Computed values

| crystal | space group | case | functional | remark | result | experimental value |
|---|---|---|---|---|---|---|
| antiperovskite Sr$_3$NSb | Pm$\bar{3}$m | (001) biaxial strain, ε = -3% | DFT-PBEsol | - | calculated band gap E$_g$ 0.00 eV | Sr3NSb (Pm-3m): optical gap 1.15 eV (at an unstated temperature, by diffuse reflectance, on a powder) |
| InAl2GaAs2Sb2 | Pm | +1.5% biaxial strain in the (010) plane | PET-OMAD-S (machine-learned potential) | - | E(ε) − E(0) 3.937 meV per atom; mean in-plane stress σ$_∥$ (positive = tensile) 1.546 GPa | - |
| orthorhombic TaNbPt | Fmmm | in the unit cell of TaNbCo | TM | - | calculated band gap E$_g$ 0.00 eV | - |
| orthorhombic Zn$_2$SeTe | Pmc2$_1$ | - | SCAN0 | - | calculated band gap E$_g$ 3.12 eV | ZnSe0.5Te0.5 (alloy, F-43m): band gap 2.12 eV |
| monoclinic Mg$_2$CdZnSeS$_3$ | Cm | - | PET-OMAD-S (machine-learned potential) | - | enthalpy of formation -1.03 eV/atom | - |
| alpha-TeO$_2$ | P4$_1$2$_1$2 | - | DFT (r2SCAN) | - | ε$_s$ 21.2 | static permittivity 23.4 (single crystal, 298 K) |
| D022 TaPd$_3$ | I4/mmm | ε_[100] = +1.2%, uniaxial | DFT (r2SCAN) | - | min. optical phonon freq. at Γ (imag. as negative) 122.1 cm⁻¹ | - |
| orthorhombic SrPbHf$_2$O$_6$ | Imm2 | ε_[001] = +2%, uniaxial | DFT (r2SCAN) | without LO-TO splitting | highest-frequency Γ mode without LO–TO splitting 802 cm⁻¹ | - |
| triclinic Al$_2$In$_2$P$_2$AsSb | P1 | - | PBEsol+D3 | doubtful: it includes the strain energy of another functional's geometry | enthalpy of formation -0.27 eV/atom | - |
| TiNiCuAl | F-43m | at 4 GPa | PBEsol+DMFT | - | highest long-lived on-site d-electron moment in the paramagnetic (PM) phase 0.099 μ_B; largest unscreened (instantaneous) d-shell local moment 1.634 μ_B; quasiparticle mass enhancement 1.187 | - |
| CaCd2La | Fm-3m | - | DFT (r2SCAN) | - | second-order elastic constant C$_{44}$ 32.46 GPa; Poisson's ratio (Voigt–Reuss–Hill average) 0.267; aggregate compressional wave velocity V$_P$ 3.611 km/s; speed of sound (shear waves, polycrystal) 2.038 km/s; Debye temperature (elastic) 219.4 K | - |
| Zr2AlC | R-3m | on the lattice of Zr2GaC | DFT (r2SCAN) | - | mean distance to the closest neighbouring atom 2.463 Å; mean bond length between the Al site and its 12 nearest neighbours 3.148 Å | - |